Q: What does r2SCAN+rVV10 give for the (100) surface of CuAsTe (space group Pnma)?
A: The work function Φ is 4.46 eV.

Q: What does HSE06+TS (on r2SCAN+D4's structures) give for BiCu2SbS4 (space group Pmn21) (scheme: MBD-FI, parts: layers)?
A: The HSE06+TS exfoliation energy is 56.4 meV Å⁻².

Task: estimate the r2SCAN+rVV10 result for Cs2MgTe2 (space group P42/mcm).
Answer: G 6 GPa and elastic modulus (E) 16 GPa

Q: What does r²SCAN give for copper(II) ferrite (space group P4122)?
A: The incompressibility is 178 GPa.

Task: estimate the HSE result for LaAgTa2O7 (space group P4122).
Answer: calculated band gap Eg 3.15 eV

Task: estimate the r2SCAN+rVV10 result for NH4RbCd2F6 (space group Pmn21).
Answer: ΔEf -1.93 eV/atom

Q: What does r²SCAN give for Nb2Ga2GeSi (space group Pmma)?
A: The calculated density is 7.44 g/cm3, the decomposition energy (negative if stable) is 14 meV/atom, the cohesive energy is 4.93 eV/atom and the DOS(EF) is 0.23 per eV per atom.

Q: What does GGA-PBEsol give for BYNO (space group Fm-3m)?
A: The ΔEf is -3.19 eV/atom.

Task: estimate the r2SCAN+rVV10 result for La4Ga6O15 (space group Ima2).
Answer: net spin moment 0.00 Bohr magnetons per atom

Q: What does HSE give for HgBe3Te4 (space group Pmn21)?
A: The calculated band gap Eg is 1.86 eV.

Q: What does the study of a defect (r2SCAN, against HSE06's band edges, with one trapped carrier's self-interaction removed) give for a Zn_{Ga} center in Tl3Ga3(TeO6)(AsO4)2 (space group P321)?
A: The defect formation energy (DFE) with EF at the center of the band gap, under defect-favoring growth conditions is -0.07 eV.

Task: estimate the HSE06+D3 result for Pb2UO5 (space group P2/c).
Answer: calculated band gap Eg 3.06 eV

Q: What does r²SCAN give for Pt2GaSi (space group Pmn21)?
A: The G is 70 GPa and the elastic modulus (E) is 185 GPa.

Q: What does LDA give for Sc2HfCO2 (space group P63/mmc)?
A: The calculated band gap Eg is 0.00 eV.

Q: What does r²SCAN give for the (20-21) surface of Zr3SiC2 (space group P63/mmc)?
A: The γ_surf is 2.00 J m⁻².

Task: estimate the r²SCAN result for the (112) surface of PbLa7GaAl7O24 (space group P1).
Answer: γ_surf 1.46 J m⁻²

Task: estimate the r²SCAN result for Gd3BiO3 (space group C2/m).
Answer: incompressibility 98 GPa

Task: estimate the r²SCAN result for Ag3As2O6 (space group P63/mcm).
Answer: net spin moment 0.00 Bohr magnetons per atom

Task: estimate the r2SCAN+rVV10 result for Ba3Si (space group Cmcm).
Answer: max. atomic moment 0.08 Bohr magnetons and magnetic polarization J 0.00 T

Task: estimate the r²SCAN result for Tl2TaO4 (space group I4/mmm).
Answer: average volume per atom 15.5 Å³ per atom

Q: What does r²SCAN give for BaCu2Te2 (space group Pnma)?
A: The ΔEf is -0.87 eV/atom.

Task: estimate the r²SCAN result for the (0001) surface of Hf3CBi2N (space group R3m) (remark: on the second side of (0001), nearest to Bi).
Answer: energy barrier for dissociating gaseous H2 on the surface (r²SCAN) 3.08 eV and r2SCAN TS energy for H2 dissociation relative to the gas-phase molecule and clean surface 3.08 eV

Q: What does r²SCAN give for In2(CN2)3 (space group P63/mcm)?
A: The average volume per atom is 13.9 Å³ per atom.

Task: estimate the HSEsol result for rock-salt calcia (space group Fm-3m).
Answer: average volume per atom 13.4 Å³ per atom
In experiments on CaO (Fm-3m), the volume is 13.97 Å³/atom (293 K, diffraction).

Q: What does r²SCAN give for Na2La14Ge7Te8 (space group R-3m)?
A: The average volume per atom is 32.9 Å³ per atom.

Q: What does r²SCAN give for WB2O6 (space group P2/c)?
A: The ΔEf is -2.40 eV/atom.

Q: What does r²SCAN give for Sr2ScAlO5 (space group Ima2)?
A: The G is 70 GPa and the elastic modulus (E) is 176 GPa.

Task: estimate the r2SCAN+U+rVV10 result for TiV(PO4)3 (space group R-3).
Answer: calculated band gap Eg 1.85 eV

Task: estimate the r²SCAN result for a V_{Ga}⁰ center in Ag3Ga3Te2O12 (space group Ia-3d) (in the gallium-rich limit).
Answer: formation enthalpy 6.20 eV

Task: estimate the r2SCAN+rVV10 result for the (010) surface of MgIn2SnN4 (space group Pmn21) (remark: on (010), with the saddle 0.87 eV below the gas).
Answer: H2O dissociation barrier starting from the gas-phase molecule at the DFT level used 0.00 eV

Q: What does r²SCAN give for BaIr2O6 (space group R3)?
A: The ΔEf is -1.39 eV/atom.

Q: What does r²SCAN give for the (100) surface of TaMnCu6 (space group Fm-3m)?
A: The γ_surf is 1.58 J m⁻².